First-principles data

trigonal Zr₃SSeTe₄ (P3m1, #156)
functional: HSE03+SOC
theoretical band gap: 0.0 eV

monoclinic magnesium molybdenum oxide MgMoO₄ (C2/c, #15)
functional: r²SCAN
theoretical smallest direct gap: 3.370 eV
measured: MgMoO4 (C2/m): band gap 4.97 eV (single crystal, optical absorption edge)

rhombohedral Al₂NP (R3m, #160)
functional: vdW-DF-C09
remark: without LO-TO splitting
highest zone-center phonon frequency: 632 cm-1

orthorhombic calcium silver phosphide CaAg₄P₂ (Cmmm, #65), biaxial ε∥ = +1.6%, (001) plane
functional: vdW-DF-C09
volume: 18 Å³/atom

Ga3BP4 (P-4m2)
functional: LDA
remark: without LO-TO splitting
highest zone-center phonon frequency: 637 cm-1

monoclinic MoTiSe₂Te₂ (P2/m, #10), in the unit cell of HfTiSe₂Te₂
functional: LDA (VWN)
theoretical band gap: 0.0 eV

tetragonal Zr-Pt-Ni-Zn compound ZrPtNiZn (I4̄m2, #119)
functional: HSE06
remark: without LO-TO splitting
highest zone-center phonon frequency: 203 cm-1

trigonal cesium iridium oxide CsIrO₂ (P3̄m1, #164)
functional: HSE06
mean electron effective mass: 0.46 m_e

tetragonal chromium sulfide Cr₅S₄ (I4/m, #87)
functional: PET-OMat-S (machine-learned potential)
remark: not the ground state; without LO-TO splitting
highest zone-center phonon frequency: 405 cm-1

orthorhombic WVSiN (Pmm2, #25)
functional: PET-MAD-S 1.6 (machine-learned potential)
bulk modulus: 239 GPa

RbZnSb (F-43m)
functional: LDA
remark: without LO-TO splitting
highest zone-center phonon frequency: 137 cm-1

tetragonal La-Hf-Cu compound LaHfCu₂ (P4/mmm, #123)
functional: PBEsol
bulk modulus: 89 GPa